DFT results

Formula, Space group, Case, Functional, Remark, Result, observed
intermetallic SrZnGa₃, #42, -, vdW-DF3-opt1, -, electronic DOS in a window of about ±0.4 eV centered on the Fermi energy 0.324 states/eV per atom, -
ZrSeTe, -, "Bi_Se defect in a sheet, 1 in 12", MS-PBEl, doubtful, workfunction 5.08 eV, -
Ga3Al3N2P4, Pm, "Pb substituting for Ga (next to 3 N), 1 in 6", PBEsol+D3, doubtful: it includes the strain energy of another functional's geometry, ΔE_sub 1.99 eV, -
zirconium titanium ruthenium nitride Zr₂Ti₃RuN₆, #12, "(010) facet, 9.2 Å film", PBEsol, -, specific surface energy 2.53 J/m², -
GaY₄TeSe₂, #10, "neutral V_Te defect, 32-atom cell", PBEsol, -, electronic DOS in a window of about ±0.4 eV centered on the Fermi energy 0.432 states/eV per atom, -
dysprosium niobium oxide DyNbO₄, #15, -, PBEsol, -, largest local magnetic moment (spin contribution) 4.860 μ_B, -
hafnium tungsten ruthenium oxide HfW₂RuO₈, #35, -, HSE06, -, electronic DOS in a window of about ±0.4 eV centered on the Fermi energy 0.174 states/eV per atom, -
intermetallic PdCu₃, -, "(100)-oriented film, about 7 Å thick, with Cd for the outermost Cu", SG4, -, workfunction 3.89 eV, -
V2MoPd, P4/mmm, -, PBEsol, -, V/N 14.0 Å³ per atom, -
indium telluride In₂Te, #63, -, PET-OMAD-S (machine-learned potential), -, V/N 30.1 Å³ per atom, -
NpSbSe, #129, "Br_Se defect, 1 in 8", HISS, -, net μ_spin per cell 31.49 μ_B; largest local magnetic moment (spin contribution) 3.759 μ_B, -
hafnium gallium nitride Hf₆Ga₂N, #225, -, HSE06, -, calculated band gap E_g 0.00 eV, -
β-AlLiH₄, -, "(001) facet, 10.4 Å film", HSE06, -, calculated direct band gap 5.478 eV, -
intermetallic SrMgSn, #62, -, r²SCAN, -, V/N 29.6 Å³ per atom, volume 29.35 Å³/atom (diffraction)
intermetallic Ca₅RhPd₄, #123, -, rev-vdW-DF2, -, electronic DOS in a window of about ±0.2 eV centered on the Fermi energy 0.388 states/eV per atom, -
Li2CaBr4, C2/m, "(110) surface, 8.1 Å film", HSE06, -, specific surface energy 0.21 J/m², -
barium boride BaB₆, #221, "Sr_Ba defect, 1 in 4", B3LYP, doubtful, calculated largest spacing between adjacent energy levels near the Fermi level 0.757 eV; calculated energy gap between occupied and unoccupied states 0.757 eV, -
lanthanum zinc hafnium arsenide LaZnHfAs₃, #11, "neutral Znᵢ defect, 24-atom cell, from the pure elements", r2SCAN+rVV10, -, defect formation enthalpy ΔH_f 0.72 eV, -
MnCu₂SiS₄, #121, -, PBEsol, -, average electron effective mass 1.65 m₀, -
zirconium titanium vanadium nitride ZrTi₂V₂N₅, #139, "(110) facet, 6.4 Å film", r²SCAN, -, calculated band gap E_g 0.00 eV, -
Au6InSn3, Cmc21, -, PET-OMat-S (machine-learned potential), -, V/N 21.9 Å³ per atom, -
zirconium tungsten molybdenum selenide ZrW₂MoSe₈, #25, -, r2SCAN+D3(BJ), -, electronic DOS in a window of about ±0.4 eV centered on the Fermi energy 0.264 states/eV per atom, -
yttrium aluminum germanide YAlGe, #139, "Hf_Y defect, 1 in 10", rev-vdW-DF2, doubtful: it includes the strain energy of another functional's geometry, ΔE_sub 0.85 eV, -
zirconium carbide Zr₂C, #166, -, HSE06, -, electronic DOS in a window of about ±0.2 eV centered on the Fermi energy 0.452 states/eV per atom; ⟨v_F⟩ 4.716 10⁵ m/s, -